Task: estimate the r2SCAN meta-GGA result for Ag2CuRu in P4mm.
Answer: electronic density of states near the Fermi level (within about 0.2 eV) 0.944 states/eV per atom, ⟨vF⟩ 3.457 10⁵ m/s, G_Hill 42.91 GPa, VRH Young's modulus 117.7 GPa, direction-averaged Drude plasma frequency 5.719 eV and in-plane Drude plasma frequency 6.298 eV

Task: estimate the DFT-LDA result for Ta5Ge in Cmmm (on the lattice of Ta5Sn).
Answer: computed band-gap energy 0.0 eV

Task: estimate the HSE06 hybrid DFT result for Co2Cu5Ni in P2/m (remark: doubtful: the cell isn't fully relaxed).
Answer: electronic density of states near the Fermi level (within about 0.4 eV) 0.233 states/eV per atom, spin polarization near the Fermi level -5.81 %, frequency of the highest optical mode at Γ in the computed cell 249.4 cm^-1, largest single-site spin moment (m_max) 2.266 μB and energy of mixing ΔE_mix (reference states: CoNi3 and CoCu3, both in space group R-3m) 0.974 meV atom⁻¹

Task: estimate the rVV10 result for Hg2Te2Se3S in Cm.
Answer: frequency of the lowest Γ-point optical mode (negative values denote imaginary frequencies) -33.50 cm^-1

Task: estimate the DFT-LDA result for NiSn2 in Fm-3m.
Answer: G_Hill 36.60 GPa, VRH Young's modulus 98.23 GPa, elastic stiffness c11 170.9 GPa, elastic stiffness c12 69.73 GPa, elastic stiffness c44 29.40 GPa and Poisson's ratio (Voigt–Reuss–Hill average) 0.342

Task: estimate the DFT (PBEsol) result for cubic ZrO2.
Answer: mean atomic volume 11 A^3/atom
When it is measured, the volume is 10.99 Å³/atom (diffraction).

Q: What does AFQMC give for 3C-SiC in F-43m?
A: The mean atomic volume is 10 A^3/atom.
In experiments on it, the volume is 10.35 Å³/atom (diffraction).

Q: What does LDA (VWN) give for LiNi7 in Fm-3m (on the lattice of PtNi7)?
A: The computed band-gap energy is 0.0 eV.